Calculated properties

Formula & Symmetry & System & Theory & Remark & Result & experimental value \\
\hline
B-Nb2O5 & - & point defect Pt(Nb), 1 of 8 replaced & HSE06 & - & theoretical largest eigenvalue gap in the neighborhood of the Fermi level 2.243 eV; theoretical occupied-unoccupied gap 2.243 eV; net spin magnetization integrated over the cell 1 μ_B; largest atomic spin magnetic moment 0.704 μ_B & undoped Nb2O5 (orthorhombic T-phase, Pbam): band gap = 3.42 eV (powder, UV-vis spectroscopy) \\
WTa7 & Cmmm, No. 65 & - & r²SCAN & - & lattice parameter along the a axis 6.582 Å; unit cell dimension b 13.18 Å; c 3.284 Å; D_calc 16.91 g cm⁻³; average distance from each atom to its closest neighbor 2.828 Å; average distance from W to its 8 nearest neighbors 2.806 Å & - \\
HfZr3Ta2N6 & Cm & - & BEEF-vdW & - & density of states N(E) averaged over approximately EF ± 0.4 eV 0.347 states/eV per atom & - \\
NbTa4C4 & I4/m, No. 87 & point defect N(C), 1 of 16 replaced & GGA-PBEsol & - & substitution energy -1.0 eV & - \\
PbGeSi14C4 & P1, No. 1 & - & LDA & doubtful: it includes the strain energy of another functional's geometry & E_f 0.3 eV per atom & - \\
BaPtBiO6 & P312 & neutral H interstitial, 27-atom cell & OFR2 & - & density of states N(E) averaged over approximately EF ± 0.4 eV 0.559 states/eV per atom & - \\
NbAlO4 & C2/c, No. 15 & - & r²SCAN & - & average distance from Al to its 8 nearest neighbors 2.184 Å & - \\
HfTiGe & P-62m & (10-10) surface, 12.1 Å film & r²SCAN & - & density of states N(E) averaged over approximately EF ± 0.2 eV 0.858 states/eV per atom & - \\
ZnAu2Ca2 & P4/mbm, No. 127 & - & MS0 & - & density of states N(E) averaged over approximately EF ± 0.2 eV 0.520 states/eV per atom & - \\
Mn4CuAl5 & P4/mmm & - & GGA-PBEsol & - & net magnetic moment μ 0.9 μB/atom & - \\
Cu3NiPt(110) surface & Imm2, No. 44 & film 4.2 angstroms in thickness & EAM (force field) & - & γ_surf 2.0 J m-2 & - \\
In3SbTe2 & Immm, No. 71 & - & r2SCAN+SOC & doubtful: it includes the strain energy of another functional's geometry & E_f -0.3 eV per atom & - \\
alpha-PbO & P4/nmm & Ag substituting for Pb, 12.5% Ag & HSE06+D3(BJ) & doubtful & theoretical largest eigenvalue gap in the neighborhood of the Fermi level 1.487 eV & undoped PbO (α, P4/nmm): band gap = 1.96 eV (direct) \\
Ba2In5Al3 & P-4m2 & neutral Al vacancy (4-fold site), 30-atom cell, from the pure elements & r²SCAN & - & E_f 0.7 eV & - \\
MoPt & Pmma & - & rMS-RPBEl & - & density of states N(E) averaged over approximately EF ± 0.2 eV 0.666 states/eV per atom; mean Fermi velocity ⟨vF⟩ 3.890 10⁵ m/s & - \\
Pd6CuIn5 & C2/m & neutral Pd vacancy (next to 2 Cu, 6 In and 6 Pd), 24-atom cell, from the pure elements & GGA-PBEsol & - & E_f 0.9 eV & - \\